## kesterite-type SnZnCu2Se4
r2SCAN results
atomic volume: 23.1 Å^3/atom
experiment: SnZnCu2Se4 (I-42m): volume 22.93 Å³/atom (diffraction)